Calculated properties

formula & space group & case & method & remark & result & experiment \\
\hline
LaGa$_6$Al & P4/mmm & - & PET-MAD-S 1.6 (machine-learned potential) & - & formation energy -0.35 eV/atom & - \\
BaAg$_2$GeSSe$_3$ & P1 & - & hybrid DFT (HSE06) & - & longest distance from S to its first shell of neighbours 2.796 Å & - \\
α-zinc diphosphide & - & (001) biaxial strain, ε = +2% & DFT-PBEsol & doubtful & mean electronic relative permittivity 10.33; long-wavelength refractive index (mean over directions) 3.214 & unstrained ZnP2 (P41212): refractive index = 3.28 (single crystal, at 632.8 nm, in the basal plane, 293 K) \\
GaAl$_2$P$_3$ & I$\bar{4}$m2 & under 1 GPa & DFT (r2SCAN) & - & volume 20.2 Å³/atom & - \\
Ti2CrMn2Fe & C2/m & on the lattice of Zr2CrMn2Fe & EV93 & doubtful & net magnetic moment 0.57 μB/atom & - \\
LaAuSe$_2$ & Pnnm & (010) biaxial strain, ε = -4.5% & DFT (r2SCAN) & - & volume 27.8 Å³/atom & - \\
beryllium oxide & P4$_2$/mnm & +2.4% (001) biaxial strain, out-of-plane dimension fixed & hybrid DFT (HSE06) & - & calculated smallest direct gap 8.684 eV & unstrained BeO (P63mc): band gap = 10.5 eV (300 K, average over anisotropy) \\
Sc$_2$ZnPd & Fm$\bar{3}$m & - & PET-MAD-S 1.6 (machine-learned potential) & without LO-TO splitting & highest zone-center phonon frequency 229 cm-1 & - \\